r2SCAN gives rutile ruthenium dioxide ((001) biaxial strain, ε = -3%) a density of states within about 0.2 eV of the Fermi level of 0.426 states/eV per atom, an energy relative to the unstrained cell of 28.18 meV/atom and a mean in-plane stress, positive in tension of -15.33 GPa.
r2SCANh predicts that ceria (CeO2) (Fm-3m, No. 225) ((001) biaxial strain, ε = +2%) has a calculated band gap of 2.87 eV. Measurements on unstrained CeO2 (fluorite, Fm-3m) find a band gap of 3.23 eV (diffuse reflectance).
PW91 predicts that trigonal GaAl3Sb4 (P3m1, No. 156) has a mean electron mass of 0.06 m_e.
PBE predicts that rhombohedral Cd2TiSnO6 (R3, No. 146) has a volume of 12.9 Å³/atom.
vdW-DF-C09 predicts that trigonal SrGaGeH (P3m1, No. 156) ((0001) biaxial strain, ε = +3%) has an energy relative to the unstrained cell of 14.92 meV/atom and a mean in-plane stress, positive in tension of 3.943 GPa.
PET-OMAD-S (machine-learned potential) gives rhombohedral ScInN2 (R-3m, No. 166) (remark: without LO-TO splitting) a top optical phonon of 570 cm-1.
PBE gives hcp yttrium (P6_3/mmc, No. 194) (remark: doubtful) a mean Fermi velocity of 2.614 10⁵ m/s.
PBEsol predicts that cubic sodium (Na) (Im-3m, No. 229) has a bulk modulus of 8 GPa. Experiment gives it a bulk modulus of 6.5 GPa.
PBEsol gives hexagonal TiMoCo6 (P-6m2, No. 187) an elastic constant C33 of 527.2 GPa, an elastic constant C44 of 124.7 GPa, a Poisson's ratio (Hill average) of 0.277, a longitudinal speed of sound in a polycrystal of 6.988 km/s, a transverse speed of sound in a polycrystal of 3.883 km/s and an elastic Debye temperature of 578.6 K.
PBEsol predicts that orthorhombic Ta2CoNi (Pmmm, No. 47) has an energy of formation of -0.16 eV/atom.
PET-OMat-S (machine-learned potential) gives L10 titanium aluminide (uniaxial strain ∥ [110]: +2%) a volume of 16.3 Å³/atom.
PBEsol predicts that cubic PtCu3 (Pm-3m, No. 221) (remark: doubtful) has a density of states within about 0.2 eV of the Fermi level of 0.478 states/eV per atom and a mean Fermi velocity of 5.060 10⁵ m/s.
mBJ gives cubic lithium oxide (Li2O) (Fm-3m, No. 225) ((001) biaxial strain, ε = -2%) a hole mass (harmonic mean over directions) of 1.681 m_e.
PW91 predicts that Nb3CN (R3m) has a density of states within about 0.2 eV of the Fermi level of 0.540 states/eV per atom.
WC predicts that Ti4CN2 (I4/mmm) has a density of states within about 0.2 eV of the Fermi level of 0.595 states/eV per atom.
r2SCAN gives niobium (Nb) (at a pressure of 5 GPa) a density of states within about 0.2 eV of the Fermi level of 1.398 states/eV per atom, a mean Fermi velocity of 6.050 10⁵ m/s, a Drude plasma energy (mean over directions) of 9.542 eV and a resistivity times mean free path, ρλ (mean over directions) of 3.879 10⁻¹⁶ Ω m². Measurements on Nb (Im-3m) at ambient pressure find a plasma energy of 7.21 eV (from infrared Drude fit, optical) and a product of resistivity and mean free path of 3.7 10⁻¹⁶ Ω m² (the empirical constant of Goodman and Kuhn).
r2SCAN predicts that RbO3Br (R3m) (+1% biaxial strain in the (0001) plane, other dimensions held) (remark: doubtful) has a mean distance to the nearest neighbour of 1.953 Å.
HSE06 predicts that antifluorite lithium telluride (Fm-3m, No. 225) has a calculated band gap of 3.76 eV.
GFN1-xTB (tight binding) predicts that cubic nickel disilicide (NiSi2) (Fm-3m, No. 225) has a lowest optical phonon at the zone centre (negative if imaginary) of 175.0 cm⁻¹.
MACE-MPA-0 (machine-learned potential) gives tetragonal TiSiC2 (P-4m2, No. 115) ((110) biaxial strain, ε = -1%) an energy relative to the unstrained cell of 1.158 meV/atom and a mean in-plane stress, positive in tension of -1.604 GPa.
GW (G₀W₀@PBE) gives rock-salt ZnO (Fm-3m) a calculated smallest direct gap of 3.417 eV. Measurements on ZnO (wurtzite, P63mc) find a band gap of 3.2 eV.
PBEsol gives K4BeSb2 (R-3m) an elastic constant C33 of 37.44 GPa, an elastic constant C44 of 2.64 GPa, a Poisson's ratio (Hill average) of 0.329, a longitudinal speed of sound in a polycrystal of 2.956 km/s, a transverse speed of sound in a polycrystal of 1.493 km/s and an elastic Debye temperature of 146.3 K.
MACE-MPA-0 (machine-learned potential) gives AlB2-type HfB2 (P6/mmm) (+3% shear strain between [1-100] and [11-20]) an energy relative to the unstrained cell of 6.591 meV/atom and a shear stress of 7.051 GPa.
PBEsol gives trigonal InAlPSb (P3m1, No. 156) (fixed InAlAsSb cell) a mean distance to the nearest neighbour of 2.532 Å and a mean distance from the P site to its 4 nearest neighbours of 2.576 Å.